DFT results

| compound | space group | case | functional | calculated band-gap energy [eV] | experiment |
|---|---|---|---|---|---|
| AgPSe | No. 62 | - | DFT-HSE06 | 0.00 | - |
| RhPt | No. 141 | - | vdW-DF | 0.00 | - |
| Na2H2ClF3 | Pm | - | HLE17 | 6.61 | - |
| Mg2CdZn3O6 | No. 156 | -0.8% isotropic strain within the (10-10) plane | DFT-HSE06 | 3.03 | - |
| Cd2HgZn3S6 | No. 156 | - | DFT-HSE06 | 1.90 | - |
| B4NP2As | No. 8 | - | evGW0@r2SCAN | 1.32 | - |
| Hf2ZrS4Te2 | No. 156 | at 1 gigapascals | HSE06+D3(BJ) | 0.00 | - |
| trigonal AgC2N3 | No. 152 | applied [0001]–[11-20] shear of +4.5% | HISS | 4.97 | - |
| PbGe | No. 25 | - | TASK | 0.00 | - |
| ordered PbSe0.5Te0.5 | No. 164 | - | evGW0@PBEsol | 1.26 | PbSe0.5Te0.5 (alloy, Fm-3m): band gap 0.3 eV (300 K, optical gap) |
| Mg2Zn2SnPbO8 | No. 12 | using the Mg2Zn2SnGeO8 cell parameters | DFT-HSE06 | 3.30 | - |
| VNb2Mn3 | No. 123 | using the TaNb2Mn3 cell parameters | DFT (LDA) | 0.00 | - |